Calculated properties

When Hf₃Si₂ [P4/mbm, no. 127] ((001) in-plane biaxial strain of +0.5%) is calculated with DFT (PBEsol), the volume is 17.6 Å³/atom.
We ran DFT (PBEsol) on Nb₂Pd₃ [Immm, no. 71] and found that its volume is 15.5 Å³/atom.
When In3P2As [P-3m1] (+1% uniaxial strain along [0001]) is calculated with r2SCAN meta-GGA, the volume is 21.6 Å³/atom.
We ran rVV10 on Bi4As2Se3 [P-3m1] (-1% uniaxial strain along [1-100]) and found that its volume is 29.2 Å³/atom.
When W₂IrNi [Pmm2, no. 25] ([100] axis strained uniaxially by +1.5%) is calculated with HSE06 hybrid DFT, the volume is 14.1 Å³/atom.
We ran r2SCAN+D3(BJ)-ATM+SOC on beta-TaNO and found that its volume is 10.6 Å³/atom. When TaNO (P21/c) is measured, the volume is 10.76 Å³/atom (diffraction).
When Ti₂PtNiAl₂ [P6̄m2, no. 187] is calculated with r2SCAN meta-GGA, the volume is 14.6 Å³/atom.
When PdCd [Pm3̄m, no. 221] is calculated with HSEsol, the volume is 16.5 Å³/atom. Experiment gives PdCd (P4/mmm) a volume of 16.64 Å³/atom (diffraction).
When ScV₃O₆ [R3, no. 146] is calculated with HSE06 hybrid DFT, the volume is 10.5 Å³/atom.
We ran DFT (PBEsol) on Na2MgC2O6 [R-3m] and found that its volume is 10.6 Å³/atom. Experimentally, Na2MgC2O6 (R-3) has a volume of 10.52 Å³/atom (diffraction).
When Ti₃Zn₂Si [P4/mmm, no. 123] is calculated with SOGGA, the volume is 14.4 Å³/atom.
We ran CHGNet 0.3.0 (machine-learned potential) on cubic Sr₂Si [Fm3̄m, no. 225] ((001) in-plane biaxial strain of +0.8%) and found that its volume is 37.0 Å³/atom. Experimentally, unstrained Sr2Si (Pnma) has a volume of 33.35 Å³/atom (diffraction).
When Ta₃W₃N₄ [P4mm, no. 99] is calculated with r2SCAN meta-GGA, the volume is 11.6 Å³/atom.
We ran PET-OMAD-S (machine-learned potential) on Ba2ZnAl [R3m] and found that its volume is 39.7 Å³/atom.
We ran r2SCAN meta-GGA on Li6PN [P-6m2] (1 + 1 superlattice) and found that its volume is 11.6 Å³/atom.
We ran r2SCAN+SOC on Pd5AuIn2 [I4/mmm] and found that its volume is 16.3 Å³/atom.